| Formula | Symmetry | System | Method | Remark | Result | experimental value |
|---|---|---|---|---|---|---|
| Mg2Zn2STe3 | Pm | +1.6% biaxial strain in the (001) plane | DFT (PBEsol) | - | longest Mg bond length in the first coordination shell 2.766 Å; out-of-plane strain normal to (001) -1.088 % | - |
| Mg2Br3I | P3m1 | - | HSE06@PBE | - | calculated Eg^dir 3.967 eV | - |
| Ag2CuSn | P2_1/m | +1% uniaxial strain along [001], other dimensions held | LDA (VWN) | - | mean density of states in a window of roughly ±0.2 eV centred on EF 0.251 states/eV per atom | - |
| Ti3W3Al2C4 | P-3m1 | - | PW91 | - | calculated energy gap 0.00 eV | - |
| PtSi | P4/nmm | - | PET-OMat-S (machine-learned potential) | - | minimum optical phonon frequency ω_min at the Γ point (imaginary modes negative) 91.56 cm-1 | - |
| D023 HfAl3 | I4/mmm | +1% biaxial strain in the (110) plane | PET-OMat-S (machine-learned potential) | - | ΔE vs. the undeformed cell 2.338 meV/atom; direction-averaged in-plane stress σip (positive for tension) 2.182 GPa | - |
| B6N5P | Cm | -1.2% biaxial strain in the (001) plane | MACE-MPA-0 (machine-learned potential) | - | V/N 6.8 Å^3/atom | - |
| Hf5SiN8 | F-43m | - | DFT (PBE) | - | calculated Eg^dir 1.178 eV | - |
| Ta3AlC2 | P63/mmc | +0.75% biaxial strain in the (10-10) plane | DFT (PBEsol) | - | V/N 13.2 Å^3/atom | unstrained Ta3AlC2 (P63/mmc): volume = 13.32 Å³/atom (293 K, diffraction) |
| NbWTe4 | - | two-dimensional structure, +2% biaxial strain in its plane | PET-OMat-S (machine-learned potential) | - | minimum optical phonon frequency ω_min at the Γ point (imaginary modes negative) 64.13 cm-1 | - |
| MnCoB2 | Pmn21 | +1% uniaxial strain along [100], other dimensions held | DFT (PBEsol) | - | ⟨dNN⟩ 1.965 Å; shortest Co–neighbor distance in the first coordination shell 2.079 Å; longest Co bond length in the first coordination shell 2.128 Å | - |
| Pb2BiNbO6 | Amm2 | -3% biaxial strain in the (010) plane | RPBE | doubtful: it relaxed to a cell whose proportions differ from the given one's by over 8% | calculated Eg^dir 2.116 eV | - |
| rock-salt SrS | Fm-3m | at 3 GPa | r2SCAN meta-GGA | - | harmonic average of the effective mass of holes over crystal directions 0.538 m_e; melting temperature Tm 3161 K | SrS (cubic, Fm-3m) at ambient pressure: melting point = 2226 °C |
| HfTiO4 | C2/m | - | DFT (PBEsol) | doubtful | harmonic average of the effective mass of holes over crystal directions 1.786 m_e | - |
| ScGe2SbTe5 | P3m1 | - | rev-vdW-DF2 | - | calculated Eg^dir 0.422 eV | - |
| Mo2AsP | P-6m2 | - | DFT (PBEsol) | without LO-TO splitting | maximum zone-center phonon frequency (no LO-TO splitting) 424 cm-1 | - |